LaMn$_{2}$In$_{2}$B (P4/mmm) was studied in BEEF-vdW, where its ΔE$_{f}$ equals -0.14 eV atom⁻¹.
C32H22CuN8O4S4 (P1) (at 2 GPa) was studied in AK13 (remark: doubtful), where its harmonic average of the effective mass of holes over crystal directions equals 3.464 m₀.
Within SCAN, TaSn$_{3}$SSe$_{7}$ (P3m1) (-0.5% biaxial strain in the (0001) plane) is found to have an electronic DOS in a window of about ±0.4 eV centered on the Fermi energy of 0.201 states/eV per atom.
Within HSE06, ScSiIO$_{6}$ (P312) is found to have a calculated minimum direct energy gap of 2.619 eV and a median photon energy hν for optical transitions of 5.986 eV.
Sr$_{6}$AgIn (I4/mmm) was studied in r2SCAN, where its ΔE$_{f}$ equals -0.20 eV atom⁻¹.
4Hc-TaSe$_{2}$ (P6$_{3}$mc) (+4.5% shear strain between [11-20] and [0001]) was studied in BEEF-vdW, where its electronic DOS in a window of about ±0.4 eV centered on the Fermi energy equals 0.660 states/eV per atom, its energy relative to the unstrained structure equals 0.542 meV/atom and its shear stress τ equals 0.148 GPa.
Se (C222$_{1}$) (-2% uniaxial strain along [010]) was studied in TASK (remark: doubtful), where its average electron effective mass equals 0.76 m₀.
MoRu$_{6}$ (C2/m) (-2.4% biaxial strain in the (001) plane, other dimensions held) was studied in r2SCAN, where its electronic DOS in a window of about ±0.2 eV centered on the Fermi energy equals 0.957 states/eV per atom, its energy relative to the unstrained structure equals 40.85 meV/atom and its average in-plane stress (σ$_{xx}$ + σ$_{yy}$)/2 (tensile > 0) equals -20.57 GPa.
Within rVV10, CO$_{2}$ (Pbcn) (-2.25% biaxial strain in the (100) plane) (remark: without LO-TO splitting) is found to have a maximum zone-center phonon frequency (no LO-TO splitting) of 2314 cm^-1. In experiments on CO2 (alpha-CO2 (cubic), Pa-3), the highest zone-centre phonon is 2344 cm⁻¹ (film, 65 K, infrared transmission spectroscopy).
Within RS-DDH, K3CrO8 (I-42m) is found to have a net spin moment of 0.08 Bohr magnetons per atom.
B2 YSb was studied in HSE06, where its electronic DOS in a window of about ±0.2 eV centered on the Fermi energy equals 0.461 states/eV per atom.
Sr$_{3}$Cu$_{2}$Sn$_{2}$ (Immm) was studied in PBEsol, where its mass density equals 5.164 g/cm^3, its nearest-neighbor distance averaged over all atoms equals 2.857 Å, its a equals 4.457 Å, its lattice parameter b equals 4.795 Å, its lattice parameter c equals 18.88 Å and its average distance from the Cu site to its 3 nearest neighbors equals 2.526 Å.
Y$_{6}$SiC$_{2}$I$_{6}$ (C2/m) was studied in SevenNet-l3i5+D3(BJ) (machine-learned potential), where its average volume per atom equals 27.7 Å³ per atom.
Within MACE-MPA-0 (machine-learned potential), In$_{3}$GaTe$_{2}$S$_{2}$ (F222) is found to have a lowest optical-branch frequency at the BZ center (negative for an imaginary mode) of -62.05 cm^-1.
RuCoSi (P4/nmm) (-3% biaxial strain in the (001) plane) was studied in SevenNet-l3i5 (machine-learned potential), where its average volume per atom equals 12.1 Å³ per atom.
Within AM05, RuCoSi4 (R-3m) (at 20 GPa) is found to have an electronic DOS in a window of about ±0.4 eV centered on the Fermi energy of 0.352 states/eV per atom.